* zinc-blende gallium phosphide [F-43m], under 1 GPa pressure: vdW-DF2 hole effective mass m_h* harmonically averaged over directions 0.213 m_0 [expt.: GaP (F-43m) at ambient pressure: hole mass = 0.5 m_e (298 K)]
* alpha-boron suboxide, -3% biaxial (0001) strain at constant perpendicular cell length: DFT-PBEsol electron effective mass m* 0.33 m_0
* hcp Li [P63/mmc], +1.5% uniaxial strain along [0001]: DFT-PBEsol (remark: doubtful: the k-mesh, or the interpolation on it, may be too coarse) energy relative to the unstrained structure 0.291 meV/atom, σ (uniaxial, tension positive) 0.536 GPa
* rorisite (CaFCl), under 2 GPa pressure: DFT (LDA) average volume per atom 15.6 A^3/atom [expt.: CaFCl (P4/nmm) at ambient pressure: volume = 17.23 Å³/atom (diffraction)]